Calculated properties

formula	symmetry	case	method	remark	result	lab value
PdIrSi2	P21/m	-	PBE	-	ρ_calc 9.914 g cm⁻³; mean nearest-neighbor separation 2.429 Å; unit-cell edge length a 5.491 Å; length of lattice vector b 3.534 Å; c 6.125 Å; angle between the a and c axes of the conventional cell 90.68 °	-
Rb2TaNbO6	P4/mmm	-	PBEsol	-	C33 413.8 GPa; C44 107.5 GPa; VRH Poisson's ratio 0.230; longitudinal wave speed cL in a polycrystal 7.282 km s⁻¹; polycrystalline transverse sound velocity 4.310 km s⁻¹; Debye temperature from elastic wave velocities 603.6 K	-
NiPt	P-6m2	-	PBEsol	-	N(E) within ~0.2 eV of EF 1.713 states/eV per atom; average electron speed at the Fermi level 2.545 10⁵ m/s; spin polarization near EF -73.96 %; max. atomic spin moment ms 0.785 μB	Ni0.5Pt0.5 (alloy, Fm-3m): ordered moment 0.28 μB (for Ni, magnetic diffuse neutron scattering)
MgSn5O6	P4mm	+3% biaxial strain in the (001) plane	HSE06@PBE	-	calculated lowest direct band-gap energy E_dir 2.204 eV	-
ZrO2	P42/nmc	-	SevenNet-l3i5 (machine-learned potential)	-	formation energy -3.31 eV atom⁻¹	ZrO2 (phase not stated): formation enthalpy -1097 kJ/mol (298 K)
Zn3SeTe2	Cmc21	-	PBE	-	V/N 27.3 Å^3/atom	-
TiNbSi2	Pmmm	-	LDA	-	bulk elastic modulus 163 GPa	-
ZrPCl	P-4m2	at 1 GPa	vdW-DF-cx	-	hole conductivity effective mass (directional harmonic mean) 0.991 m₀	-
hafnium mononitride (HfN)	P63/mmc	+3.6% uniaxial strain along [0001]	PBEsol	-	min. optical phonon freq. at Γ (imag. as negative) 121.4 1/cm	-
tin(IV) selenide (SnSe2)	Ibam	+1.5% uniaxial strain along [100]	r²SCAN+D3(BJ)	-	unit-cell edge length a 6.465 Å; length of lattice vector b 9.200 Å; c 6.657 Å; ρ_calc 4.641 g cm⁻³; mean nearest-neighbor separation 2.553 Å; shortest Se–neighbor distance in the first coordination shell 2.553 Å	unstrained SnSe2 (trigonal, P-3m1): density 6.01 g/cm³
In2GaP2As	P3m1	-	PBE+D3(BJ)	-	V/N 24.9 Å^3/atom	-
Hg2Mg3S4Se	R3m	+1% biaxial strain in the (0001) plane	PBEsol	doubtful: the gap is so narrow that the bands may be inverted	hole conductivity effective mass (directional harmonic mean) 0.172 m₀	-
MoSTe	R3m	+2.4% biaxial strain in the (0001) plane	PBE+D3(BJ)	-	V/N 20.8 Å^3/atom	-
LuIn3	Pm-3m	-1.2% biaxial strain in the (001) plane	LDA	doubtful	average electron speed at the Fermi level 7.203 10⁵ m/s	-
InGa2Al3N6	Cm	+0.5% uniaxial strain along [001]	PET-OMAD-S (machine-learned potential)	-	V/N 11.6 Å^3/atom	-
MgCdSn2O6	Pmn21	+0.75% biaxial strain in the (001) plane	PBEsol	-	longest center-to-vertex distance in the O coordination polyhedron 2.431 Å; ε⊥ (normal to the (001) plane) -0.659 %	-
PbCdS2	Cm	-	HSE06@PBE	-	calculated lowest direct band-gap energy E_dir 1.925 eV	-
NiCu2Al	P2/m	-	PBE	-	formation energy -0.24 eV atom⁻¹	-
PbSi	F-43m	-	PET-OMAD-S (machine-learned potential)	-	V/N 29.5 Å^3/atom	-
4H-silicon carbide	-	-0.8% uniaxial strain along [0001]	PBEsol	without LO-TO splitting	highest-frequency Γ mode without LO–TO splitting 917 1/cm	unstrained SiC (3-layer polytype, F-43m): highest zone-centre phonon 795 cm⁻¹ (Raman)
potassium thioantimonite (K3SbS3)	R3c	-	PET-OMAD-S (machine-learned potential)	-	C44 10.98 GPa; VRH Poisson's ratio 0.239; longitudinal wave speed cL in a polycrystal 3.313 km s⁻¹; polycrystalline transverse sound velocity 1.941 km s⁻¹; Debye temperature from elastic wave velocities 208.9 K	-
ZrGeSi2O8	I-4	+1.5% biaxial strain in the (001) plane	SevenNet-0+D3(BJ) (machine-learned potential)	-	V/N 9.4 Å^3/atom	-
ordered GaP0.5Sb0.5	R3m	-	PBE	without LO-TO splitting	highest-frequency Γ mode without LO–TO splitting 329 1/cm	-
CuInSn2O6	Pmm2	-	AM05	-	calculated energy gap 0.00 eV	-